Simulation summary

Crystal, Space group, System, experimental value, Theory, Remark, Result
ferroelectric NaNO₂, -, biaxially strained by -0.5% in the (010) plane, -, DFT (LDA), doubtful, hole eff. mass (directional harmonic avg.) 8.890 m0
rhombohedral WSeTe, "R3m, rhombohedral", -, -, PBE+D3(BJ), -, hole eff. mass (directional harmonic avg.) 0.959 m0
CaF2, Fm-3m, -2% biaxial strain in the (001) plane, -, DFT-PBE, -, hole eff. mass (directional harmonic avg.) 1.944 m0; E_strain 6.140 meV/atom; mean in-plane stress σ∥ (positive = tensile) -3.702 GPa
tetragonal potassium magnesium phosphide KMgP, "P4/nmm, tetragonal", -, -, revTPSS, doubtful, hole eff. mass (directional harmonic avg.) 0.772 m0
β-Li₃N, -, -, -, DFT-r2SCAN, -, hole eff. mass (directional harmonic avg.) 1.241 m0
trigonal Al₃AsSb₂, "P3m1, trigonal", +1.5% uniaxial strain parallel to [0001], -, LAK, -, hole eff. mass (directional harmonic avg.) 0.216 m0; E_strain 2.187 meV/atom; tension-positive uniaxial stress 1.657 GPa
3C-SiC, "F4̄3m, cubic", -2% uniaxial strain parallel to [110], "unstrained SiC (3C, F-43m): hole mass = 0.45 m_e", DFT-r2SCAN, -, hole eff. mass (directional harmonic avg.) 0.489 m0; E_strain 6.760 meV/atom; tension-positive uniaxial stress -10.25 GPa
fluorite CdF₂, -, -, "shear modulus = 33.01 GPa (fluorite, 295 K, Hill average of single-crystal constants, ultrasonic pulse), C11 = 184 GPa (fluorite, single crystal, 295 K), C12 = 66.2 GPa (fluorite, single crystal, 295 K), C44 = 21.75 GPa (fluorite, single crystal, 300 K, ultrasonic)", DFT-PBEsol, -, hole eff. mass (directional harmonic avg.) 2.740 m0; G_VRH 31.68 GPa; VRH Young's modulus 86.68 GPa; elastic tensor component C11 181.8 GPa; elastic tensor component C12 73.52 GPa; elastic tensor component C44 21.78 GPa
cubic gold sulfide Au₂S, "Pn3̄m, cubic", 1 GPa, -, DFT-PBEsol, -, hole eff. mass (directional harmonic avg.) 0.387 m0
delafossite CuInO₂, "R3̄m, rhombohedral", -, -, DFT-PBEsol, doubtful, hole eff. mass (directional harmonic avg.) 3.357 m0
zinc-blende InP, F-43m, at 6 GPa, "InP (F-43m) at ambient pressure: hole mass = 0.4 m_e (averaged), C11 = 101.1 GPa, C12 = 57.6 GPa (single crystal, 298 K); InP (zincblende, F-43m) at ambient pressure: shear modulus = 36.5 GPa (isotropic polycrystal average), Young's modulus = 93.8 GPa (isotropic polycrystal average)", DFT (LDA), -, hole eff. mass (directional harmonic avg.) 0.158 m0; G_VRH 32.60 GPa; VRH Young's modulus 87.95 GPa; elastic tensor component C11 124.0 GPa; elastic tensor component C12 83.76 GPa
antifluorite Li₂O, -, "ε_biax = +2% in the (001) plane, all other strains zero", -, mBJ, -, hole eff. mass (directional harmonic avg.) 1.691 m0
BaSb2O6, P-31m, on the lattice of SrSb2O6, -, DFT-PBEsol, doubtful, hole eff. mass (directional harmonic avg.) 1.770 m0
zinc blende CdSe, -, -, CdSe (P63mc): hole mass = 0.6 m_e, RPBE, -, hole eff. mass (directional harmonic avg.) 0.167 m0
K3AuO, Pm-3m, -1.5% biaxial strain in the (001) plane, -, DFT-PBEsol, doubtful, hole eff. mass (directional harmonic avg.) 1.831 m0
zinc blende ZnSe, "F4̄3m, cubic", 0.5 GPa, ZnSe (F-43m) at ambient pressure: hole mass = 0.6 m_e (density-of-states), DFT-PBEsol, -, hole eff. mass (directional harmonic avg.) 0.219 m0
rock salt MgS, -, biaxially strained by -1% in the (001) plane, -, DFT-PBEsol, -, hole eff. mass (directional harmonic avg.) 0.485 m0; E_strain 1.971 meV/atom; mean in-plane stress σ∥ (positive = tensile) -1.850 GPa
zinc blende BP, "F4̄3m, cubic", "ε_biax = -4.5% in the (111) plane, all other strains zero", -, GFN1-xTB (tight binding), -, hole eff. mass (directional harmonic avg.) 0.256 m0; E_strain 73.18 meV/atom; mean in-plane stress σ∥ (positive = tensile) -24.11 GPa
B1 SrTe, -, 1 GPa, -, WC, -, hole eff. mass (directional harmonic avg.) 0.323 m0
ZnTe, F-43m, +3% uniaxial strain along [111], "unstrained ZnTe (zincblende, F-43m): hole mass = 0.6 m_e", DFT-PBE, -, hole eff. mass (directional harmonic avg.) 0.192 m0
antifluorite K₂Te, -, -1% uniaxial strain parallel to [001], -, SCAN, doubtful, hole eff. mass (directional harmonic avg.) 2.588 m0
trigonal ordered Ge₀.₂₅Si₀.₇₅, "P3m1, trigonal", -0.5% uniaxial strain parallel to [0001], -, DFT-PBE, -, hole eff. mass (directional harmonic avg.) 0.207 m0
YScIn2N4, I-4m2, -, -, TPSS, doubtful, hole eff. mass (directional harmonic avg.) 0.829 m0
tetragonal Al₂GaP₂As, "I4̄m2, tetragonal", -, -, DFT-PBEsol, -, hole eff. mass (directional harmonic avg.) 0.257 m0; G_VRH 45.32 GPa; VRH Young's modulus 114.6 GPa; elastic tensor component C11 150.3 GPa; elastic tensor component C12 31.95 GPa